PET-OMat-S (machine-learned potential) run on Eu2Ge3Mg4Si in Amm2, #38 finished: average volume per atom = 23 Å³ per atom
r2SCAN run on CrPt3 in P63/mmc, #194 finished: average volume per atom = 15 Å³ per atom [lab value: CrPt3 (Pm-3m): volume = 14.52 Å³/atom (diffraction)]
PBEsol run on AlCrMn in I4mm, #107 finished: average volume per atom = 12 Å³ per atom
MACE-MPA-0 (machine-learned potential) run on CoFeNi3Pt3 in C2/m, #12 finished: average volume per atom = 13 Å³ per atom
rVV10 run on BBiCaS4 in C2/m, #12 finished: average volume per atom = 23 Å³ per atom
PBEsol run on BaGe2PdSi in I4mm, #107 finished: average volume per atom = 20 Å³ per atom
PET-OMat-S (machine-learned potential) run on AgNi4PtRh3 in Cm, #8 finished: average volume per atom = 13 Å³ per atom
r2SCAN run on IrRhZn4Si2 in P-6m2 finished: average volume per atom = 15 Å³ per atom